Calculated properties

Formula  Space group  Functional  Remark  Result  experiment
Na₈Se₃S  Pm-3m  r²SCAN  -  formation energy -1.26 eV atom⁻¹  -
VS₂I₂  P-1  r2SCAN+rVV10  -  volumetric mass density 4.44 g/cm^3; E_compound − E_competing phases 44 meV atom⁻¹; E_coh 3.40 eV atom⁻¹  -
CoTaO4  C2/m  a Pourbaix diagram (r2SCAN+U, with tabulated energies of ions and oxides)  -  max. dissolved or volatilized atom fraction (O and H not counted, pH 0, E = 1.23 to 1.8 V) 50 %; Pilling–Bedworth ratio for the O-containing solids formed at the material's least stable point from 1.23 to 1.8 V at pH 0 0.6; maximum Pourbaix decomposition energy at pH 0 from 1.23 to 1.8 V 0.16 eV atom⁻¹  -
BaAl₂As₂O₇  Cm  r²SCAN  -  V/N 17.9 Å^3/atom  -
La2MgMnO6  P21/c  GGA-PBE  -  formation energy -2.85 eV atom⁻¹  -
Sr₂HgNi₂O₅  P-3m1  r2SCAN+U  -  site magnetic moment (max.) 1.58 μ_B; magnetisation μ0M 0.00 T; ferromagnetic stabilization energy relative to the lowest competing magnetic order -4 meV per magnetic atom  -
YF₃  Pmmn  r²SCAN  -  volumetric mass density 5.21 g/cm^3  YF3 (orthorhombic YF3 type, Pnma): density = 5.069 g/cm³ (X-ray density, X-ray diffraction)
U₃ZrN₄Te₂  P4/mmm  r²SCAN  the crystal is unstable  exothermicity of the reaction with ice 1.34 eV per molecule  -
Li₂B₃N₃Se  P321  r²SCAN  -  calculated minimum direct band gap 3.59 eV  -
SmRu₃B₂  P6/mmm  r²SCAN  4f moments left out  magnetization M 0.00 μ_B/atom  -
Zr₃Pt₂Ga  Fd-3m  r²SCAN  the magnetic order is undecided  site magnetic moment (max.) 0.23 μ_B; magnetisation μ0M 0.14 T; spin polarization ratio at the Fermi energy (absolute value) 32 %  -
CrTh2VS6  P21/c  r²SCAN  -  V/N 20.6 Å^3/atom  -